DFT results

Crystal	Symmetry	Case	Theory	Remark	Result	measured
AuAg3	-	(0001) film, about 10 Å thick	LDA	-	work function Φ 5.0 eV	-
α-mercuric sulfide(10-10)	-	d_slab = 11.9 Å	optB86b-vdW	doubtful: it includes the strain energy of another functional's geometry	E_surf 0.6 J/m2	-
orthorhombic SnHfS4	Imma, No. 74	-	HSE06@PBE	-	calculated direct band gap 1.080 eV	-
Ca2ZnN2	I4/mmm	-	PBE0@PBE	-	calculated largest gap near EF 2.502 eV; calculated energy gap between occupied and unoccupied states 2.502 eV	optical gap = 1.6 eV (roughly, an indirect gap, at 300 K, by diffuse reflectance, on a polycrystal)
tetragonal silver indium diselenide(110)	-	d_slab = 10.9 Å	LDA	-	E_surf 0.4 J/m2	-
monoclinic Cd4RbP3	C2/m, No. 12	-	PBE	-	a-axis length 7.642 Å; b-axis lattice constant 4.415 Å; lattice parameter c 12.60 Å; density 5.011 g/cc; mean NN distance 2.737 Å; average distance d_avg from P to the 4 nearest atoms 2.660 Å	-
orthorhombic NiPd(100)	Pmmn, No. 59	d_slab = 6.7 Å	PBE	-	E_surf 1.8 J/m2	-
monoclinic NbTaScYO8	P2, No. 3	-	PBEsol	-	V/N 12 A^3/atom	-
Zr6FeTe2	P31m	Se substituting for Te, 1 in 6	PET-MAD-S 1.6 (machine-learned potential)	-	substitutional energy -0.6 eV	-
trigonal Al3Ga2InN6	P3m1, No. 156	point defect In(Al)^× (site 2 of 3), 36-atom supercell, referenced to the pure elements	PET-OMat-S (machine-learned potential)	-	formation energy 3.1 eV	-
tetragonal SnSi4C5	I-4m2, No. 119	-	PBE	-	a-axis length 3.188 Å; lattice parameter c 22.70 Å	-
orthorhombic InAl2ScN4	Pmmm, No. 47	-	r2SCAN	-	calculated band-gap energy 2.5 eV	-
monoclinic Ga3In2P5	Cm, No. 8	-	PET-MAD-S 1.6 (machine-learned potential)	-	incompressibility 72 GPa	-
Sr2SeS	P4/mmm	-	LDA	-	directionally averaged hole effective mass (harmonic mean) 0.414 m0; energy of mixing ΔE_mix (reference states: SrSe and SrS, both in space group Fm-3m) 14.37 meV/atom	-
tetragonal Y2PN	P4/mmm, No. 123	-	revPBE	doubtful: it includes the strain energy of another functional's geometry	energy of mixing ΔE_mix (reference states: YN and YP, both in space group Fm-3m) 320.7 meV/atom	-
trigonal W2S3Te	P-3m1, No. 164	point defect In(W) (next to 6 S), 25% In doping	PBE+D3(BJ)	doubtful	total magnetic moment per cell 0.144 μ_B; maximum spin magnetic moment on a single atom 0.041 μ_B	-
rhombohedral bismuth sodium titanate	R3, No. 146	-	MACE-MPA-0 (machine-learned potential)	-	enthalpy of formation -2.6 eV atom⁻¹	-
InGaAl2O6	Cm	-	PBE	doubtful: it includes the strain energy of another functional's geometry	enthalpy of formation -2.3 eV atom⁻¹	-
rhombohedral ZnMgGe2O6	R3, No. 146	point defect In(Mg), 1 in every 4 substituted	PBE	-	a-axis length 5.080 Å; lattice parameter c 14.21 Å; ⟨d⟩ from the doped site to its 6 NNs 2.209 Å; relative change in volume per atom 3.574 %	-
trigonal Al6N3AsP2	P31m, No. 157	-	RPBE+D3	doubtful: it includes the strain energy of another functional's geometry	energy of mixing ΔE_mix (reference states: Al2NP and Al2NAs, both in space group P3m1) 0.685 meV/atom	-
BN	-	Ge substituting for B in a sheet, 1 in 16	RPBE	doubtful	E_vac − E_CBM 3.9 eV	-
L10 NiPt	P4/mmm	(110) surface, 5.7 Å film	PET-OMat-S (machine-learned potential)	-	E_surf 2.2 J/m2	-
tetragonal scheelite BVO	-	-	PBEsol+U	-	calculated largest gap near EF 2.362 eV; calculated energy gap between occupied and unoccupied states 2.362 eV	-
Co4SiGe3	R3	Sb substituting for Si, 1 in 4	rev-vdW-DF2	-	substitutional energy 2.2 eV	-